Calculated properties

C10H10O2S2 (C2/c, No. 15), +1.5% biaxial strain parallel to (010); r2SCAN+D3(BJ); volume per atom: 10.4 Å^3/atom; vs experiment: unstrained C10H10O2S2 (C2/c): volume 10.54 Å³/atom (153 K, diffraction)
mercuric cyanamide (HgCN2) (P21/c, No. 14); LMBJ; computed E_g^dir: 3.068 eV
scandium aluminum niobium oxide Sc2AlNbO7 (C2/m, No. 12), ordered, space group C2/m, 0% unlike pairs; r²SCAN; ΔH_f: -3.36 eV atom⁻¹
Ag5Li3 (P4/mmm), at 3 GPa; WC; mean density of states in a window of roughly ±0.2 eV centred on E_F: 0.331 states/eV per atom
CdZn3SSe3 (Cm); DFT-LDA; direction-averaged hole mass m_h (harmonic mean): 0.240 mₑ
Rb2LiCdF6 (Fm-3m), -0.5% biaxial strain in the (001) plane; optB88-vdW; volume per atom: 15.1 Å^3/atom
Y2Ga4ScAlN8 (Amm2, No. 38); revTPSS; computed energy gap: 1.42 eV
HfTiSe3Te (Cm); r2SCAN+rVV10; ΔH_f: -1.29 eV atom⁻¹
barium lanthanum tin oxide BaLa2SnO6 (R-3, No. 148); GGA-PBEsol; Debye temperature Θ_D from the average sound velocity: 327.6 K
titanium vanadium aluminum nitride Ti3VAl2N2 (P-3m1, No. 164), ordered, space group P-3m1, 17% unlike pairs; r²SCAN; mean density of states in a window of roughly ±0.4 eV centred on E_F: 0.482 states/eV per atom; total-energy difference E − E(ordered P3m1): 0.308 meV atom⁻¹
MnCoSn2 (P6/mmm), spins 120° order; DFT-LDA; largest atomic spin magnetic moment: 1.833 μ_B
barium titanium tantalum oxide Ba2TiTaO6 (Fm-3m, No. 225); PET-OMAD-S (machine-learned potential); volume per atom: 13.1 Å^3/atom
tantalum phosphide Ta2P (Pnma, No. 62); OFR2; ΔH_f: -0.66 eV atom⁻¹
PoSe2 (C2/m, No. 12); r2SCAN+rVV10 (remark: doubtful); direction-averaged hole mass m_h (harmonic mean): 0.257 mₑ
Y2Rh4In3 intermetallic (P-3m1, No. 164); r²SCAN (remark: doubtful: it includes the strain energy of another functional's geometry); ΔH_f: -0.70 eV atom⁻¹
C6H4ClN3 (P-1, No. 2), P = 1.5 GPa; r2SCAN+rVV10; volume per atom: 9.5 Å^3/atom; vs experiment: C6H4ClN3 (P-1) at ambient pressure: volume 10.63 Å³/atom (100 K, diffraction)
TaPtSe4 (P2/m); DFT-LDA; mean density of states in a window of roughly ±0.2 eV centred on E_F: 0.520 states/eV per atom
cadmium tin selenide CdSn4Se5 (I4/mmm, No. 139); HSE; ΔH_f: -0.43 eV atom⁻¹
Y4AsP2Sb (Imma, No. 74), ordered, space group Imma, 46% unlike pairs; MACE-MPA-0 (machine-learned potential); total-energy difference E − E(ordered Cmmm): -25.66 meV atom⁻¹
lithium mercury gallium selenide LiHg2GaSe4 (I-4, No. 82); GGA-PBEsol; bulk modulus B_0: 44 GPa
Zr3Mo13 intermetallic (Amm2, No. 38); r²SCAN; mean density of states in a window of roughly ±0.4 eV centred on E_F: 0.637 states/eV per atom
CrRh5 intermetallic (P4/mmm, No. 123), ε_[100] = +1.2%, uniaxial; MS-B86bl; mean density of states in a window of roughly ±0.2 eV centred on E_F: 1.065 states/eV per atom; strain-induced change in total energy: 2.613 meV atom⁻¹; uniaxial normal stress (compression negative): 5.523 GPa
ordered ZrS0.5Se1.5 (Pmm2, No. 25); HSE06+D3(BJ) (remark: doubtful); computed E_g^dir: 0.381 eV
CoNiCu3 (Fmm2), I4mm order; PET-OMat-S (machine-learned potential); volume per atom: 11.4 Å^3/atom
WCo2 (C2/m), at 3 GPa; HSE; computed energy gap: 0.00 eV
In3AsSb2 (P-3m1); r²SCAN; volume per atom: 26.5 Å^3/atom
In2Al4As5Bi (P3m1, No. 156); AM05; volume per atom: 26.1 Å^3/atom
Na2PdS2 (Cmc21); vdW-DF3-opt1; direction-averaged hole mass m_h (harmonic mean): 1.728 mₑ
IrNi7 (Fm-3m); r²SCAN; net spin moment: 0.73 μB/atom
La6InGa2 (P-62m); PET-OMat-S (machine-learned potential); G_H: 15.82 GPa; E_VRH: 41.82 GPa; stiffness matrix element C11: 59.16 GPa; stiffness matrix element C12: 32.38 GPa; stiffness matrix element C13: 27.63 GPa; stiffness matrix element C33: 58.18 GPa
Fe4Pd4Ni intermetallic (I4/mmm, No. 139); EAM (force field); volume per atom: 13.1 Å^3/atom
V3Al intermetallic (P63/mmc, No. 194); r2SCAN+rVV10; volume per atom: 13.8 Å^3/atom